First-principles data

TiS (space group I41md) by DFT (PBEsol) → volume 14.3 Å³/atom [experiment: TiS (R-3m): volume = 14.86 Å³/atom (diffraction)]
Ti2Ag3 (space group Cmcm, #63) by PET-OMat-S (machine-learned potential) → volume 17.3 Å³/atom